At the optB86b-vdW level, rhombohedral KNa2Au3P2 (R-3m) shows a heat of formation of -0.4 eV per atom. According to optB86b-vdW, tetragonal LaRu2P2 (I4/mmm) has a magnetic moment per atom of 0.0 μB per atom. According to r2SCAN, hexagonal LaNiAs (P6_3/mmc) has a V/N of 21 Å^3/atom. At the r²SCAN+rVV10 level, rhombohedral perovskite KNbO3 shows a heat of formation of -2.8 eV per atom. Measurements on KNbO3 (orthorhombic perovskite, Amm2) find a formation enthalpy of -1336 kJ/mol, or -2.769 eV/atom (powder, 298 K, oxide melt solution calorimetry with thermochemical cycle).